Calculated properties

Compound, Space group, System, Theory, Remark, Result, measured
MnP-type platinum silicide, -, -, vdW-DF-cx, -, density of states N(E) averaged over approximately EF ± 0.4 eV 0.247 states/eV per atom, -
Ta₆FeRu, Amm2, 1:1 superlattice, PET-OMat-S (machine-learned potential), -, compression modulus 205 GPa, -
NbIr₃, P6₃/mmc, -, DFT-r2SCAN, -, V/N 14.9 Å^3/atom, NbIr3 (Pm-3m): volume = 14.72 Å³/atom (diffraction)
Zr₄RhAg, Cmmm, -, DFT-r2SCAN, -, density of states N(E) averaged over approximately EF ± 0.4 eV 0.602 states/eV per atom, -
InGaSe₃, R3m, -, M06, -, calculated band-gap energy 1.79 eV, -
2H-CuAlO2, P63/mmc, -, DFT-PBEsol, -, formation energy -2.11 eV/atom, -
W₃Ge, Pm-3n, -, DFT-PBEsol, -, density of states N(E) averaged over approximately EF ± 0.4 eV 0.464 states/eV per atom, -
TaTiSi₄, P2/c, 2:2 superlattice, PET-OMat-S (machine-learned potential), -, Voigt–Reuss–Hill shear modulus 116.5 GPa; aggregate Young's modulus Y (VRH) 280.9 GPa; VRH Poisson's ratio 0.206; longitudinal sound speed in the polycrystalline material 6.936 km s⁻¹; vt (polycrystal) 4.222 km s⁻¹; Debye temperature (elastic) 570.1 K, -
PtTe, P6₃/mmc, -, DFT-PBEsol, -, formation energy -0.21 eV/atom, -
InSn, P-3m1, 2:2 superlattice, DFT-PBEsol, -, density of states N(E) averaged over approximately EF ± 0.4 eV 0.523 states/eV per atom, -
CuGeAsTe, R3m, -, OFR2, doubtful: it includes the strain energy of another functional's geometry, formation energy -0.03 eV/atom, -
ScHf₂As, Cmcm, -, DFT-r2SCAN, -, V/N 20.5 Å^3/atom, -
powellite (calcium molybdate), -, -, DFT-HSE06, -, formation energy -2.59 eV/atom, "formation enthalpy = -1546 kJ/mol (tetragonal, 298 K)"
zinc-blende CdSe, F-43m, -, Stillinger-Weber (force field), -, compression modulus 54 GPa, "CdSe (wurtzite, P63mc): bulk modulus = 53 GPa"
Ni₃GaTe₂, -, "2D form, bilayer, 0° twist, Te atop Te", HSE06+D3(BJ), -, calculated band-gap energy 0.00 eV, -
CsPbAs, R3m, -, PET-OMAD-S (machine-learned potential), -, Voigt–Reuss–Hill shear modulus 12.15 GPa; aggregate Young's modulus Y (VRH) 31.01 GPa; C11 41.10 GPa; C12 20.32 GPa; C13 13.14 GPa; C33 34.49 GPa, -
TiNi2Ge2, I4/mmm, -, r2SCAN-L, -, density of states N(E) averaged over approximately EF ± 0.4 eV 0.779 states/eV per atom, -
MgAlB₄, P6/mmm, 1:1 superlattice, N12-SX, -, density of states N(E) averaged over approximately EF ± 0.4 eV 0.084 states/eV per atom, -
SrLaNO, R3m, -, DFT-r2SCAN, -, electron effective mass 0.61 m₀, -
MnFe, Pm-3m, -, DFT-PBEsol, -, formation energy 0.08 eV/atom, -
SnGeO4, Cmmm, -, DFT-PBEsol, -, formation energy -1.74 eV/atom, -
Mo₃MnSn₂C₂, P3m1, -, PBEsol+DMFT, -, largest paramagnetic-state d-shell local moment at long times 0.785 μ_B; maximum instantaneous local moment of a d shell 2.083 μ_B; quasiparticle mass renormalization 1.438, -
BaMg2Sb2, I4/mmm, -, r2SCAN+D3(BJ), -, V/N 30.3 Å^3/atom, BaMg2Sb2 (P-3m1): volume = 31.92 Å³/atom (diffraction)
GaTeSiAs, -, "2D form, 2L, θ = 180°, Te atop Si", r2SCAN+D3(BJ), -, binding energy per unit area between the two layers 0.271 J/m², -